With HSE06, we obtain for NaNiIO6 (P312, trigonal) a maximum phonon frequency ω_max at Γ (HSE06, no NAC) of 742 1/cm, a maximum IR mode intensity calculated with HSE06 of 2937 km/mol per formula unit, a volume-normalized sum of all IR mode intensities calculated with HSE06 of 42.91 km/mol per Å³, a HSE06 IR intensity ratio I_max/ΣI of 62 % and a HSE06 frequency of the most intense IR mode of 537 1/cm.

With HSE06, we obtain for KBaCeSbO6 (F-43m, cubic) a maximum phonon frequency ω_max at Γ (HSE06, no NAC) of 782 1/cm, a maximum IR mode intensity calculated with HSE06 of 4686 km/mol per formula unit, a volume-normalized sum of all IR mode intensities calculated with HSE06 of 70.78 km/mol per Å³, a HSE06 IR intensity ratio I_max/ΣI of 45 % and a HSE06 frequency of the most intense IR mode of 580 1/cm.

With HSE06+D3, we obtain for Bi4MgS7 (P-3m1, trigonal) a maximum phonon frequency ω_max at Γ (HSE06, no NAC) of 321 1/cm, a HSE06 IR intensity ratio I_max/ΣI of 38 %, a maximum IR mode intensity calculated with HSE06 of 3633 km/mol per formula unit, a volume-normalized sum of all IR mode intensities calculated with HSE06 of 33.94 km/mol per Å³ and a HSE06 frequency of the most intense IR mode of 134 1/cm.

Calculations on carbon diselenide (Cmce, orthorhombic) with HSE06+D3 yield a maximum phonon frequency ω_max at Γ (HSE06, no NAC) of 1325 1/cm, a HSE06 IR intensity ratio I_max/ΣI of 72 %, a maximum IR mode intensity calculated with HSE06 of 1144 km/mol per formula unit, a volume-normalized sum of all IR mode intensities calculated with HSE06 of 19.17 km/mol per Å³ and a HSE06 frequency of the most intense IR mode of 1283 1/cm.

Calculations on AgMn2InSe4 (I-4, tetragonal) with HSE06 yield a maximum phonon frequency ω_max at Γ (HSE06, no NAC) of 219 1/cm, a maximum IR mode intensity calculated with HSE06 of 467 km/mol per formula unit, a volume-normalized sum of all IR mode intensities calculated with HSE06 of 5.84 km/mol per Å³, a HSE06 IR intensity ratio I_max/ΣI of 37 % and a HSE06 frequency of the most intense IR mode of 203 1/cm.

Calculations on Ba3NiO4 (P42/mmc, tetragonal) with HSE06 yield a maximum phonon frequency ω_max at Γ (HSE06, no NAC) of 551 1/cm, a Raman scattering efficiency of the strongest peak above 50 cm⁻¹ (HSE06) of 118.9 10⁻⁹ per cm and steradian, a total Raman scattering efficiency above 50 cm⁻¹ (HSE06, LO modes excluded) of 202.5 10⁻⁹ per cm and steradian, an area of the most intense Raman band as a percentage of the total spectral area (HSE06) of 59 % and a wavenumber of the most intense Raman band calculated with HSE06 of 514 1/cm.

With HSE06, we obtain for SrCaMn2Bi2H2 (P4mm) a maximum phonon frequency ω_max at Γ (HSE06, no NAC) of 838 1/cm, a maximum IR mode intensity calculated with HSE06 of 6437 km/mol per formula unit, a volume-normalized sum of all IR mode intensities calculated with HSE06 of 73.52 km/mol per Å³, a HSE06 IR intensity ratio I_max/ΣI of 50 % and a HSE06 frequency of the most intense IR mode of 777 1/cm.

Calculations on TlNdO3 (R-3) with HSE06+D3 yield a maximum phonon frequency ω_max at Γ (HSE06, no NAC) of 577 1/cm, a HSE06 IR intensity ratio I_max/ΣI of 45 %, a maximum IR mode intensity calculated with HSE06 of 1937 km/mol per formula unit, a volume-normalized sum of all IR mode intensities calculated with HSE06 of 58.14 km/mol per Å³ and a HSE06 frequency of the most intense IR mode of 349 1/cm.

With HSE06, we obtain for Li2LaGaSe4 (I-42m) a maximum phonon frequency ω_max at Γ (HSE06, no NAC) of 361 1/cm, a maximum IR mode intensity calculated with HSE06 of 657 km/mol per formula unit, a volume-normalized sum of all IR mode intensities calculated with HSE06 of 13.75 km/mol per Å³, a HSE06 IR intensity ratio I_max/ΣI of 26 % and a HSE06 frequency of the most intense IR mode of 361 1/cm.

Calculations on ruthenium disulfide (Pnnm, orthorhombic) with HSE06 yield a maximum phonon frequency ω_max at Γ (HSE06, no NAC) of 477 1/cm, a maximum IR mode intensity calculated with HSE06 of 229 km/mol per formula unit, a volume-normalized sum of all IR mode intensities calculated with HSE06 of 13.57 km/mol per Å³, a HSE06 IR intensity ratio I_max/ΣI of 37 % and a HSE06 frequency of the most intense IR mode of 396 1/cm.

Calculations on orthorhombic yttrium fluoride with HSE06+D3 yield a maximum phonon frequency ω_max at Γ (HSE06, no NAC) of 518 1/cm, a HSE06 IR intensity ratio I_max/ΣI of 21 %, a maximum IR mode intensity calculated with HSE06 of 274 km/mol per formula unit, a volume-normalized sum of all IR mode intensities calculated with HSE06 of 27.01 km/mol per Å³ and a HSE06 frequency of the most intense IR mode of 257 1/cm. Measurements on it find a highest zone-centre phonon of 514 cm⁻¹ (295 K, polarized Raman).

With HSE06, we obtain for Ag3TaS4 (Pnma, orthorhombic) (remark: relaxed again to a volume 9% larger than its try's) a maximum phonon frequency ω_max at Γ (HSE06, no NAC) of 440 1/cm, a maximum IR mode intensity calculated with HSE06 of 590 km/mol per formula unit, a volume-normalized sum of all IR mode intensities calculated with HSE06 of 9.80 km/mol per Å³ and a HSE06 IR intensity ratio I_max/ΣI of 31 %.

With HSE06+D3, we obtain for AlHfTe3 (R-3) a maximum phonon frequency ω_max at Γ (HSE06, no NAC) of 440 1/cm, a HSE06 IR intensity ratio I_max/ΣI of 46 %, a maximum IR mode intensity calculated with HSE06 of 760 km/mol per formula unit and a volume-normalized sum of all IR mode intensities calculated with HSE06 of 11.46 km/mol per Å³.

Calculations on MgGa2SiAs4 (I-42m, tetragonal) with HSE06 yield a maximum phonon frequency ω_max at Γ (HSE06, no NAC) of 394 1/cm, a maximum IR mode intensity calculated with HSE06 of 476 km/mol per formula unit, a volume-normalized sum of all IR mode intensities calculated with HSE06 of 10.27 km/mol per Å³ and a HSE06 IR intensity ratio I_max/ΣI of 25 %.

With HSE06, we obtain for barium peroxide (Pnnm, orthorhombic) a maximum phonon frequency ω_max at Γ (HSE06, no NAC) of 963 1/cm. When BaO2 (I4/mmm) is measured, the highest zone-centre phonon is 843 cm⁻¹ (powder, Raman).

Calculations on InSbS (C2/m, monoclinic) with HSE06+D3 yield a maximum phonon frequency ω_max at Γ (HSE06, no NAC) of 289 1/cm, a Raman scattering efficiency of the strongest peak above 50 cm⁻¹ (HSE06) of 8641.3 10⁻⁹ per cm and steradian, an area of the most intense Raman band as a percentage of the total spectral area (HSE06) of 36 %, a total Raman scattering efficiency above 50 cm⁻¹ (HSE06, LO modes excluded) of 23857.5 10⁻⁹ per cm and steradian and a wavenumber of the most intense Raman band calculated with HSE06 of 195 1/cm.

Calculations on magnesium thioaluminate (R-3m, rhombohedral) with HSE06+D3 yield a maximum phonon frequency ω_max at Γ (HSE06, no NAC) of 614 1/cm, a HSE06 IR intensity ratio I_max/ΣI of 50 %, a maximum IR mode intensity calculated with HSE06 of 1581 km/mol per formula unit, a volume-normalized sum of all IR mode intensities calculated with HSE06 of 22.93 km/mol per Å³ and a HSE06 frequency of the most intense IR mode of 379 1/cm.

With HSE06, we obtain for Na3BSe3 (P21/c) a maximum phonon frequency ω_max at Γ (HSE06, no NAC) of 738 1/cm, a maximum IR mode intensity calculated with HSE06 of 505 km/mol per formula unit, a volume-normalized sum of all IR mode intensities calculated with HSE06 of 11.51 km/mol per Å³, a HSE06 IR intensity ratio I_max/ΣI of 27 % and a HSE06 frequency of the most intense IR mode of 721 1/cm.

With HSE06, we obtain for La3InO6 (Cmc21, orthorhombic) a maximum phonon frequency ω_max at Γ (HSE06, no NAC) of 596 1/cm, a maximum IR mode intensity calculated with HSE06 of 1783 km/mol per formula unit, a volume-normalized sum of all IR mode intensities calculated with HSE06 of 49.51 km/mol per Å³, a HSE06 IR intensity ratio I_max/ΣI of 22 % and a HSE06 frequency of the most intense IR mode of 250 1/cm.

Calculations on Mg2Ni4SiO8 (I4/mmm, tetragonal) with HSE06 yield a maximum phonon frequency ω_max at Γ (HSE06, no NAC) of 671 1/cm, a maximum IR mode intensity calculated with HSE06 of 3188 km/mol per formula unit, a volume-normalized sum of all IR mode intensities calculated with HSE06 of 64.16 km/mol per Å³, a HSE06 IR intensity ratio I_max/ΣI of 35 % and a HSE06 frequency of the most intense IR mode of 404 1/cm.

With HSE06, we obtain for AgZn2AlO4 (I-42m, tetragonal) a maximum phonon frequency ω_max at Γ (HSE06, no NAC) of 728 1/cm, a maximum IR mode intensity calculated with HSE06 of 1246 km/mol per formula unit, a volume-normalized sum of all IR mode intensities calculated with HSE06 of 43.19 km/mol per Å³ and a HSE06 IR intensity ratio I_max/ΣI of 29 %.

Calculations on 3C-germanium carbide with HSE06 yield a maximum phonon frequency ω_max at Γ (HSE06, no NAC) of 685 1/cm, a Raman scattering efficiency of the strongest peak above 50 cm⁻¹ (HSE06) of 311.3 10⁻⁹ per cm and steradian, a total Raman scattering efficiency above 50 cm⁻¹ (HSE06, LO modes excluded) of 311.3 10⁻⁹ per cm and steradian, an area of the most intense Raman band as a percentage of the total spectral area (HSE06) of 100 % and a wavenumber of the most intense Raman band calculated with HSE06 of 685 1/cm.

With HSE06+D3, we obtain for Zn2MnO3 (Cmc21, orthorhombic) a maximum phonon frequency ω_max at Γ (HSE06, no NAC) of 553 1/cm, a HSE06 IR intensity ratio I_max/ΣI of 34 %, a maximum IR mode intensity calculated with HSE06 of 1027 km/mol per formula unit and a volume-normalized sum of all IR mode intensities calculated with HSE06 of 41.42 km/mol per Å³.

With HSE06, we obtain for sodium hydride (F-43m, cubic) a maximum phonon frequency ω_max at Γ (HSE06, no NAC) of 614 1/cm, a Raman scattering efficiency of the strongest peak above 50 cm⁻¹ (HSE06) of 80.6 10⁻⁹ per cm and steradian, a total Raman scattering efficiency above 50 cm⁻¹ (HSE06, LO modes excluded) of 80.6 10⁻⁹ per cm and steradian, an area of the most intense Raman band as a percentage of the total spectral area (HSE06) of 100 % and a wavenumber of the most intense Raman band calculated with HSE06 of 614 1/cm. Measurements on NaH (Fm-3m) find a highest zone-centre phonon of 500.3 cm⁻¹ (powder, zone-centre TO phonon).